Computed values

When C40 CrSi2 (space group P6_222) is calculated with HSE06+D3, the calculated smallest direct gap is 1.67 eV. In the lab, it shows a smallest direct gap of 0.67 eV (optical absorption).
When scheelite-type BaMoO4 (space group I41/a) (on the r2SCAN structure) is calculated with an optimally tuned hybrid with spin-orbit coupling, the calculated smallest direct gap is 6.62 eV. Measurements on BaMoO4 (I41/a) find an optical gap of 4.3 eV (scheelite, powder, solid-state synthesis at 900 C, crystallite size 154 nm, UV-Vis absorption).
When ilmenite-type TiMnO3 is calculated with r2SCAN, the calculated smallest direct gap is 2.00 eV.
When monoclinic GaCl3 (gallium chloride) (space group C2/m) is calculated with r2SCANh, the calculated smallest direct gap is 5.68 eV.
We ran r2SCAN0 on monoclinic BaTi5O11 (barium titanium oxide) (space group P2_1/c) and found that its calculated smallest direct gap is 5.45 eV.
We ran DD-r2SCANH with spin-orbit coupling on CsSbSe2 (space group P21/c) (on the r2SCAN+rVV10 structure) and found that its calculated smallest direct gap is 2.55 eV.
We ran PBEsol-1/2 on monoclinic PbCu2O2 (lead copper oxide) (space group C2/c) (at the r²SCAN equilibrium geometry) and found that its calculated smallest direct gap is 2.40 eV. In the lab, it shows a band gap of 1.7 eV (powder, optical measurement).
When orthorhombic FeOCl (space group Pmmn) is calculated with PBE0, the calculated smallest direct gap is 4.13 eV.
When tetragonal CuFeSe2 (copper iron selenide) (space group P-42m) is calculated with HSE06, the calculated smallest direct gap is 1.58 eV.
When monazite-(Nd) (NdPO4) is calculated with r2SCAN (remark: 4f levels left out), the calculated smallest direct gap is 6.40 eV.
We ran HSE06, corrected for spin-orbit coupling on orthorhombic KGaSnSe4 (potassium gallium tin selenide) (space group I222) and found that its calculated smallest direct gap is 2.84 eV. Experiment gives KGaSnSe4 (γ, cubic, Pa-3) a band gap of 2.1 eV.
When Cu2SnS3 (space group Cc) is calculated with PBE0, the calculated smallest direct gap is 1.42 eV.